{"compound": "CuO₂F", "space_group": "C222₁", "system": "-1% biaxial strain in the (001) plane", "method": "rev-vdW-DF2", "average volume per atom [Å³/atom]": 10.6}
{"compound": "galena (PbS)", "system": "+1% biaxial strain in the (110) plane", "method": "AM05", "average volume per atom [Å³/atom]": 26.3, "experimental value": "unstrained PbS (Fm-3m): volume 26.15 Å³/atom (diffraction)"}
{"compound": "ScHf2Fe9", "space_group": "R-3m", "system": "-4.5% uniaxial strain along [0001]", "method": "DFT (PBEsol)", "average volume per atom [Å³/atom]": 12.7}
{"compound": "Ga₅SiTe₄", "space_group": "I4/m", "method": "DFT (PBEsol)", "average volume per atom [Å³/atom]": 24.6}
{"compound": "NiPtFeCo", "space_group": "P4mm", "method": "DFT (PBEsol)", "average volume per atom [Å³/atom]": 12.1}
{"compound": "Nb₂SSeTe₂", "space_group": "P3m1", "system": "P3m1 order with 27% unlike pairs", "method": "r²SCAN+D3(BJ)", "average volume per atom [Å³/atom]": 23.8}
{"compound": "HfBa₂Se₄", "space_group": "P2₁/m", "method": "DFT (PBEsol)", "average volume per atom [Å³/atom]": 32.0}
{"compound": "Sn₂Si₅C", "space_group": "P3m1", "method": "r2SCAN meta-GGA", "average volume per atom [Å³/atom]": 20.9}
{"compound": "Co₂Ti₅", "space_group": "C2/c", "system": "-2% uniaxial strain along [010]", "method": "r2SCAN meta-GGA", "average volume per atom [Å³/atom]": 15.2}
{"compound": "NiPtRhOs", "space_group": "Pmmm", "system": "+3.6% biaxial strain in the (010) plane", "method": "r2SCAN meta-GGA", "average volume per atom [Å³/atom]": 14.0}
{"compound": "Ti2TaMoC3", "space_group": "P-1", "method": "r2SCAN meta-GGA", "average volume per atom [Å³/atom]": 11.8}
{"compound": "WO₃", "space_group": "P6/mmm", "method": "HSE06 hybrid DFT", "average volume per atom [Å³/atom]": 10.5, "experimental value": "WO3 (P21/c): volume 13.24 Å³/atom (diffraction)"}
{"compound": "Ag₂BaSiO₃Se", "space_group": "Cmm2", "system": "+2% biaxial strain in the (100) plane", "method": "PET-MAD-S 1.6 (machine-learned potential)", "average volume per atom [Å³/atom]": 18.3}
{"compound": "ReOF4", "space_group": "C2/c", "method": "r²SCAN+rVV10", "average volume per atom [Å³/atom]": 13.6, "experimental value": "volume 14.83 Å³/atom (diffraction)"}
{"compound": "CoRuP2", "space_group": "P21/m", "system": "+1% uniaxial strain along [010]", "method": "MACE-MPA-0 (machine-learned potential)", "average volume per atom [Å³/atom]": 12.7}
{"compound": "Ti6MnCo", "space_group": "I4/mmm", "system": "at 3 GPa", "method": "r2SCAN meta-GGA", "average volume per atom [Å³/atom]": 14.7}
{"compound": "Sc₂OS₂", "space_group": "P4/nmm", "method": "r²SCAN+D3(BJ)", "average volume per atom [Å³/atom]": 17.0}
{"compound": "SiO₂", "space_group": "P3̄m1", "method": "PET-OMat-S+D3(BJ) (machine-learned potential)", "average volume per atom [Å³/atom]": 9.3, "experimental value": "SiO2 (P3221): volume 12.58 Å³/atom (298 K, diffraction)"}
{"compound": "Ga₄Au₃NiCa₂", "space_group": "P4̄m2", "system": "+3.6% biaxial strain in the (100) plane", "method": "HISS", "average volume per atom [Å³/atom]": 19.8}
{"compound": "Cu₇CdO₈", "space_group": "P3m1", "system": "-1.5% biaxial strain in the (0001) plane", "method": "PET-OMat-S (machine-learned potential)", "average volume per atom [Å³/atom]": 12.0}
{"compound": "KNbO3", "space_group": "P4mm", "system": "-2% biaxial strain in the (110) plane", "method": "PET-OMAD-S+D3(BJ) (machine-learned potential)", "remark": "doubtful", "average volume per atom [Å³/atom]": 12.2, "experimental value": "unstrained KNbO3 (P4mm): volume 12.98 Å³/atom (diffraction)"}
{"compound": "Mn2CoZn", "space_group": "F-43m", "method": "r2SCAN meta-GGA", "remark": "not the ground state", "average volume per atom [Å³/atom]": 12.9}
{"compound": "Nb6CuAsP", "space_group": "P-6", "system": "+2.4% biaxial strain in the (0001) plane", "method": "r²SCAN+SOC", "average volume per atom [Å³/atom]": 16.9}
{"compound": "Zr₃Hf₃GeSi₂", "space_group": "P6̄2m", "system": "+1.5% biaxial strain in the (11-20) plane", "method": "DFT (PBEsol)", "average volume per atom [Å³/atom]": 19.4}